Simulation summary

## HfMo3 (space group P4/mmm, tetragonal)
r2SCAN+SOC results
average DOS within approximately ±0.2 eV of the Fermi level: 0.729 states/eV per atom
mean carrier speed at the Fermi energy: 6.018 10⁵ m/s

## IrGe2 (space group Fm-3m, cubic), in the IrSn2 lattice
PBEsol results
average DOS within approximately ±0.2 eV of the Fermi level: 0.505 states/eV per atom
mean carrier speed at the Fermi energy: 6.282 10⁵ m/s
direction-averaged Drude plasma frequency: 5.302 eV
direction-averaged ρλ: 12.62 10⁻¹⁶ Ω m²

## Ti2HfNbC4 (space group P4mm)
HISS results
average DOS within approximately ±0.2 eV of the Fermi level: 0.156 states/eV per atom

## MnP-type NiGe, ε_[001] = -2%, uniaxial
HSE06 results
average DOS within approximately ±0.2 eV of the Fermi level: 0.190 states/eV per atom
E_strain: 2.066 meV atom⁻¹
uniaxial stress σ (positive in tension): -2.597 GPa

## Pd2In3 (space group P-3m1), +2.4% uniaxial strain along [0001]
BLYP results
average DOS within approximately ±0.2 eV of the Fermi level: 0.298 states/eV per atom
uniaxial stress σ (positive in tension): 1.536 GPa

## Ti5VNiPd (space group Pmm2), +4.5% biaxial strain in the (100) plane, other dimensions held
r2SCAN results
average DOS within approximately ±0.2 eV of the Fermi level: 1.149 states/eV per atom
average of the two in-plane principal stresses (tension taken as positive): 12.77 GPa

## Sr2IrZn (space group Amm2)
LDA results
average DOS within approximately ±0.2 eV of the Fermi level: 0.481 states/eV per atom
mean carrier speed at the Fermi energy: 4.257 10⁵ m/s

## TiNi4Ga (space group F-43m)
HSE06 results
average DOS within approximately ±0.2 eV of the Fermi level: 0.460 states/eV per atom

## In2NP (space group R3m, rhombohedral)
r2SCAN+SOC results
average DOS within approximately ±0.2 eV of the Fermi level: 0.099 states/eV per atom

## Pd2AuZn3 (space group P4/mmm, tetragonal), at 10 gigapascals
r2SCAN results
average DOS within approximately ±0.2 eV of the Fermi level: 0.269 states/eV per atom

## CuAg4In3 (space group P-6m2, hexagonal), in the AuAg4In3 lattice
HSE06 results
remark: doubtful
average DOS within approximately ±0.2 eV of the Fermi level: 0.310 states/eV per atom

## TiAlSb (space group P4/nmm, tetragonal), in the TiGaSb lattice
HSE06 results
average DOS within approximately ±0.2 eV of the Fermi level: 0.658 states/eV per atom

## ordered CaSnAs0.5P0.5 (space group P4mm, tetragonal)
HSE06 results
average DOS within approximately ±0.2 eV of the Fermi level: 0.201 states/eV per atom

## MoZr2Se3Te3 (space group Cm, monoclinic)
HSE06 results
remark: not the ground state
average DOS within approximately ±0.2 eV of the Fermi level: 0.255 states/eV per atom
DOS spin polarization near EF: 47.76 %
largest local spin magnetic moment μ_spin: 2.080 μ_B

## Eu4AgAs (space group Cmmm, orthorhombic)
SOGGA results
remark: doubtful
average DOS within approximately ±0.2 eV of the Fermi level: 1.546 states/eV per atom

## W2Si (space group P-3m1, trigonal), in the W2Al lattice
r2SCAN results
average DOS within approximately ±0.2 eV of the Fermi level: 0.643 states/eV per atom
mean carrier speed at the Fermi energy: 6.352 10⁵ m/s
direction-averaged Drude plasma frequency: 7.405 eV
ab-plane unscreened plasma frequency: 6.919 eV
ħω_p,c: 8.292 eV
direction-averaged ρλ: 6.662 10⁻¹⁶ Ω m²

## YFe2Ga2C (space group P4/mmm, tetragonal)
rMS-RPBEl results
average DOS within approximately ±0.2 eV of the Fermi level: 0.508 states/eV per atom

## BaZn2AlGe (space group Imm2)
MS2 results
average DOS within approximately ±0.2 eV of the Fermi level: 0.271 states/eV per atom

## Heusler NbCo2Al (space group Fm-3m, cubic), +1.6% biaxial strain in (001), no Poisson relaxation
PBEsol results
average DOS within approximately ±0.2 eV of the Fermi level: 0.330 states/eV per atom
mean carrier speed at the Fermi energy: 3.192 10⁵ m/s
DOS spin polarization near EF: 65.21 %
largest local spin magnetic moment μ_spin: 1.031 μ_B
E_strain: 9.243 meV atom⁻¹
average of the two in-plane principal stresses (tension taken as positive): 6.982 GPa
experiment: unstrained NbCo2Al (Fm-3m): ordered moment 0.67 μB (for Co)

## PtTe2 (space group P-3m1), -0.5% uniaxial strain along [11-20]
LDA results
average DOS within approximately ±0.2 eV of the Fermi level: 0.429 states/eV per atom
mean carrier speed at the Fermi energy: 6.024 10⁵ m/s
E_strain: 0.221 meV atom⁻¹
uniaxial stress σ (positive in tension): -0.503 GPa

## TiSnS2Se2 (space group Pm)
r2SCAN+D3(BJ) results
average DOS within approximately ±0.2 eV of the Fermi level: 0.185 states/eV per atom

## Pt2CuIn (space group I4/mmm, tetragonal)
r2SCAN+SOC results
average DOS within approximately ±0.2 eV of the Fermi level: 0.277 states/eV per atom
mean carrier speed at the Fermi energy: 9.427 10⁵ m/s

## W4Cu (space group I4/m)
r2SCAN results
remark: doubtful: the average over energy may be far from the value at the Fermi level itself, and can even change the other way
average DOS within approximately ±0.2 eV of the Fermi level: 0.663 states/eV per atom

## CaGa2Si2 (space group P-3m1, trigonal), in the LaGa2Si2 lattice
MS-B86bl results
average DOS within approximately ±0.2 eV of the Fermi level: 0.329 states/eV per atom

## Hf4RhIn (space group P4/mmm, tetragonal), -1.2% biaxial strain parallel to (001)
HSE06 results
average DOS within approximately ±0.2 eV of the Fermi level: 0.468 states/eV per atom
E_strain: 1.062 meV atom⁻¹
average of the two in-plane principal stresses (tension taken as positive): -0.656 GPa

## In3Ga2Sb5 (space group R3m)
r2SCAN+SOC results
average DOS within approximately ±0.2 eV of the Fermi level: 0.021 states/eV per atom

## VTiSiC3 (space group P3m1)
r2SCAN+D3(BJ)-ATM results
average DOS within approximately ±0.2 eV of the Fermi level: 0.396 states/eV per atom

## W2MoGeC4 (space group P3m1), +1% biaxial strain in the (11-20) plane
LDA results
average DOS within approximately ±0.2 eV of the Fermi level: 0.518 states/eV per atom

## V3S2 (space group I4/mmm, tetragonal)
SCAN+rVV10 results
average DOS within approximately ±0.2 eV of the Fermi level: 0.666 states/eV per atom

## NbRh5 (space group Cmmm, orthorhombic)
r2SCAN+SOC results
average DOS within approximately ±0.2 eV of the Fermi level: 0.761 states/eV per atom

## Ni2CuIn (space group Pmmm, orthorhombic)
SCAN results
average DOS within approximately ±0.2 eV of the Fermi level: 0.431 states/eV per atom
mean carrier speed at the Fermi energy: 4.990 10⁵ m/s
energy relative to the I4/mmm phase: 51.54 meV atom⁻¹

## MgHf3As4 (space group Pm-3m)
PBEsol results
average DOS within approximately ±0.2 eV of the Fermi level: 0.309 states/eV per atom
Hill shear modulus: 67.53 GPa
modulus of elasticity (Hill average): 169.9 GPa
second-order elastic constant C11: 283.9 GPa
second-order elastic constant C12: 33.45 GPa
second-order elastic constant C44: 43.51 GPa